Simulation summary

Within r²SCAN, AgGaS2 in R-3m (+2.25% shear, axes [11-20] and [1-100]) is found to have a hole effective mass (harmonic mean over directions) of 0.579 m_0, a strain energy Es of 1.112 meV atom⁻¹ and a τ_shear of 0.776 GPa.
V5Pd in P4/mmm ((001) biaxial strain, ε∥ = +1.6%, ε⊥ = 0) was studied in OFR2, where its density of states N(E) averaged over approximately EF ± 0.2 eV equals 1.121 states/eV per atom.
Within r²SCAN, hexagonal β-CuCNS (-4.5% [11-20] uniaxial strain) is found to have a theoretical bandgap of 2.0 eV. Measurements on unstrained CuCNS (P63mc) find a band gap of 3.6 eV.
Within GGA-PBEsol, NiSn2 in Fmmm is found to have a density of states N(E) averaged over approximately EF ± 0.4 eV of 0.463 states/eV per atom.